Formula & Symmetry & System & Functional & Remark & Result & observed \\
\hline
BaLaNiO6Sb & No. 8 & at 8 GPa & PBEsol+U & - & largest local magnetic moment (spin contribution) 1.718 Bohr magnetons & - \\
CaGdIrPt & No. 38 & - & PBE0 & - & largest local magnetic moment (spin contribution) 6.909 Bohr magnetons & - \\
W2MoVTe8 & P3m1 & -0.75% biaxial strain in the (0001) plane & MS0 & - & largest local magnetic moment (spin contribution) 1.128 Bohr magnetons & - \\
chromium diarsenide (CrAs2) & No. 34 & at 10 GPa & DFT (r2SCAN) & - & largest local magnetic moment (spin contribution) 2.585 Bohr magnetons & - \\
C6H15Cl3CuN2O & No. 33 & at 1 GPa & HSE06+D3(BJ) & - & largest local magnetic moment (spin contribution) 0.691 Bohr magnetons & - \\
Cr2MgO6Ta & No. 146 & on the lattice of MgV2TaO6 & hybrid DFT (HSE06) & - & largest local magnetic moment (spin contribution) 3.473 Bohr magnetons & - \\
Al4Co2Ir3 & No. 47 & spins parallel & AM05 & - & largest local magnetic moment (spin contribution) 1.662 Bohr magnetons & - \\
Br4MnRb2 & No. 69 & +2% uniaxial strain along [001] & hybrid DFT (HSE06) & - & largest local magnetic moment (spin contribution) 4.508 Bohr magnetons & - \\
Eu3SnTe5Zn & No. 160 & +3% biaxial strain in the (0001) plane & DFT (PBEsol) & - & largest local magnetic moment (spin contribution) 6.862 Bohr magnetons; energy difference ΔE with respect to the unstrained lattice 8.795 meV atom⁻¹; average in-plane stress (tensile positive) 1.488 GPa & - \\
caesium manganese bromide (CsMnBr3) & No. 221 & - & SCAN & - & largest local magnetic moment (spin contribution) 4.380 Bohr magnetons & CsMnBr3 (P63/mmc): ordered moment 3.3 μB (for Mn, neutron diffraction) \\
Ba5Cr2V3O14 & P1 & - & DFT (r2SCAN) & - & largest local magnetic moment (spin contribution) 1.870 Bohr magnetons & - \\
vanadium trichloride (VCl3) & - & nanosheet & r²SCAN+rVV10 & doubtful: the cells may be in different spin or electronic states, so their differences needn't come from the stated change & largest local magnetic moment (spin contribution) 1.872 Bohr magnetons & - \\
ClCr2ISe2 & No. 25 & - & rev-vdW-DF2 & - & largest local magnetic moment (spin contribution) 2.991 Bohr magnetons & - \\
manganese fluorotitanate (MnTiF6) & No. 2 & -3% biaxial strain in the (010) plane, other dimensions held & BLYP & - & largest local magnetic moment (spin contribution) 4.496 Bohr magnetons & - \\
copper(II) titanate (CuTiO3) & No. 2 & - & DFT (PBEsol) & - & largest local magnetic moment (spin contribution) 0.509 Bohr magnetons & - \\
CoAl2SO8 & Cmmm & +0.8% biaxial strain in the (001) plane & DFT (r2SCAN) & - & largest local magnetic moment (spin contribution) 0.770 Bohr magnetons; energy difference ΔE with respect to the unstrained lattice 1.277 meV atom⁻¹; average in-plane stress (tensile positive) 3.520 GPa & - \\